First-principles data

Cs6AgAuO2 [No. 187]
functional: DFT-PBEsol
volume: 37 Å³ per atom

CuGe2Bi3 [No. 44]
functional: DFT (LDA)
volume: 30 Å³ per atom

Pt2AuZn3 [P4/mmm], at 4.5 GPa
functional: OFR2
volume: 14 Å³ per atom

Cu2CaGeS2Te2 [Fmm2]
functional: HISS
volume: 24 Å³ per atom

KRbMg2Ag2Te4 [No. 21]
functional: PBEsol+D3(BJ)
volume: 28 Å³ per atom

ZrSe3 [No. 11]
functional: SCAN+rVV10
volume: 24 Å³ per atom
experimental value: volume = 23.89 Å³/atom (diffraction)

Ru2PtPd [No. 123]
functional: DFT (LDA)
volume: 14 Å³ per atom

AuZn2Ga [P4/mmm]
functional: WC
volume: 16 Å³ per atom

MoP2 [C2/m], -3% biaxial strain in the (001) plane
functional: PET-OMat-S (machine-learned potential)
volume: 14 Å³ per atom

Ba2ZnPb [No. 225]
functional: hybrid DFT (HSE06)
volume: 38 Å³ per atom

Mg2TiSnO6 [No. 146]
functional: rigid-ion Morse (force field)
volume: 11 Å³ per atom

Hf3Ti6CN2 [No. 12]
functional: PET-OMat-S (machine-learned potential)
volume: 15 Å³ per atom

HfTi2Sn [Pmmm]
functional: rev-vdW-DF2
volume: 19 Å³ per atom

In3AlP4 [No. 6]
functional: WC
volume: 24 Å³ per atom

Ge5C [No. 119]
functional: PET-OMAD-S (machine-learned potential)
volume: 19 Å³ per atom

MnGa2S4 [P-3m1]
functional: rVV10
remark: not the ground state
volume: 21 Å³ per atom
experimental value: MnGa2S4 (C2/c): volume = 20.77 Å³/atom (diffraction)